DFT results

Calculations on R8 Si ((0001)-plane biaxial strain: +1%) with PBE yield an average volume per atom of 18.5 Å³ per atom. When unstrained Si (Fd-3m) is measured, the volume is 20.02 Å³/atom (298 K, diffraction).

Calculations on CdZnTe2 (space group #115) ((110)-plane biaxial strain: +1.2%) with r2SCAN yield an average volume per atom of 32.1 Å³ per atom.

With PBE+U, we obtain for SrCa3CrO6 (space group C2/c) an average volume per atom of 13.5 Å³ per atom.

Calculations on MgSiP2 (space group #166) with PBEsol yield an average volume per atom of 16.4 Å³ per atom. In the lab, MgSiP2 (I-42d) shows a volume of 20.65 Å³/atom (diffraction).

Calculations on Si5C3 (space group #6) (uniaxial strain ∥ [100]: +2%) with rev-vdW-DF2 yield an average volume per atom of 13.0 Å³ per atom.

Calculations on Pb3C2Ge (space group #156) (pressure: 2 GPa) with r2SCAN yield an average volume per atom of 22.0 Å³ per atom.

With PBE+D3(BJ), we obtain for Hf2S3Se (space group #8) an average volume per atom of 22.1 Å³ per atom.

Calculations on CsO3Cl (space group #62) ((001)-plane biaxial strain: +3.6%) with PET-OMat-S (machine-learned potential) yield an average volume per atom of 25.2 Å³ per atom. Experimentally, unstrained CsO3Cl (R3m) has a volume of 19.67 Å³/atom (298 K, diffraction).

Calculations on PbCdSSe (space group #156) with r2SCAN yield an average volume per atom of 25.0 Å³ per atom.

With GFN1-xTB (tight binding), we obtain for W3MoSe12 (space group #75) an average volume per atom of 26.2 Å³ per atom.

With PBE, we obtain for AuGaTe2 (space group #12) an average volume per atom of 24.9 Å³ per atom.

With PBEsol, we obtain for W2TeReO12 (space group #47) an average volume per atom of 13.8 Å³ per atom.